Simulation summary

## Mo$_{4}$Se$_{5}$STe$_{2}$ (P1)
rVV10 results
mean electron effective mass: 0.66 m_e

## V$_{2}$CO (P4/mmm)
MACE-MPA-0 (machine-learned potential) results
remark: not the ground state
bulk modulus: 147 GPa

## In$_{7}$NSb$_{6}$ (R3m)
DFT (LDA) results
density of states within about 0.4 eV of the Fermi level: 0.162 states/eV per atom

## RuNi$_{2}$Si$_{3}$ (P4/mmm)
MACE-MPA-0 (machine-learned potential) results
elastic constant C44: 52.75 GPa
Poisson's ratio (Hill average): 0.385
longitudinal speed of sound in a polycrystal: 6.336 km/s
transverse speed of sound in a polycrystal: 2.736 km/s
elastic Debye temperature: 406.4 K

## CsInW$_{2}$O$_{8}$ (P$\bar{3}$m1)
SG4 results
mean electronic relative permittivity: 2.780
long-wavelength refractive index (mean over directions): 1.667
birefringence (extraordinary less ordinary index): -0.042

## sodium potassium niobate (KNaNb$_{2}$O$_{6}$) (R3m)
DFT (r2SCAN) results
volume: 12.7 Å³/atom

## TlInSeCl6 (I-4), -1.6% uniaxial strain along [001]
DFT-PBEsol results
energy relative to the unstrained cell: 0.381 meV/atom
uniaxial stress, positive in tension: -0.297 GPa

## SrCa$_{3}$S$_{4}$ (P4/mmm), -1.5% uniaxial deformation along [110]
DFT-PBEsol results
static dielectric constant: 12.1

## Ba$_{2}$Ag$_{5}$LaSe$_{5}$S (Cm)
DFT (LDA) results
remark: doubtful: it includes the strain energy of another functional's geometry
formation energy: -1.01 eV/atom

## RuNi$_{2}$Al$_{3}$ (P$\bar{3}$m1)
DFT-PBEsol results
volume: 12.3 Å³/atom

## CaCo$_{2}$SiGa (I4mm), lattice fixed to that of CaCo$_{2}$SiSb
DFT-PBEsol results
lowest optical phonon at the zone centre (negative if imaginary): 146.5 cm⁻¹

## MoPd3 (I4/mmm)
hybrid DFT (HSE06) results
volume: 14.6 Å³/atom

## Al$_{3}$PAs$_{2}$ (I$\bar{4}$m2)
DFT-PBEsol results
volume: 22.1 Å³/atom

## IrPdO4 (Cmmm)
DFT-PBEsol results
volume: 10.7 Å³/atom

## MgCd$_{2}$Zn$_{3}$S$_{6}$ (P3m1)
PET-MAD-S 1.6 (machine-learned potential) results
volume: 22.0 Å³/atom

## CsAlC$_{2}$O$_{6}$ (R$\bar{3}$)
hybrid DFT (HSE06) results
volume: 13.2 Å³/atom

## MnIr$_{2}$ (Cmmm), +1.2% uniaxial deformation along [010]
SevenNet-l3i5 (machine-learned potential) results
lowest optical phonon at the zone centre (negative if imaginary): 85.40 cm⁻¹

## Cs$_{3}$RbNi$_{2}$O$_{4}$ (Amm2)
PBEsol+U results
remark: doubtful: it includes the strain energy of another functional's geometry
energy of mixing from Cs2NiO2 and Rb2NiO2 in the I4/mmm structure: 5.534 meV/atom

## KNaLiAs (R3m)
PET-OMat-S (machine-learned potential) results
lowest optical phonon at the zone centre (negative if imaginary): 81.62 cm⁻¹

## BaYCuSe$_{3}$ (Cmcm), (001) plane strained biaxially by -1%
DFT-PBEsol results
theoretical smallest direct gap: 1.096 eV

## Cs$_{3}$InP$_{2}$ (Ibam)
DFT-PBEsol results
volume: 36.5 Å³/atom
experiment: Cs3InP2 (P-1): volume 38.09 Å³/atom (diffraction)

## epsilon-tantalum mononitride (P$\bar{6}$2m), under 4 GPa pressure
DFT-PBEsol results
remark: without LO-TO splitting
highest zone-center phonon frequency: 719 cm-1

## titanium orthosilicate (TiSiO$_{4}$) (I$\bar{4}$m2)
DD-RSH-CAM results
theoretical band gap: 5.04 eV

## Ta2W2Ti (C2/m)
PET-MAD-S 1.6 (machine-learned potential) results
remark: without LO-TO splitting
highest zone-center phonon frequency: 197 cm-1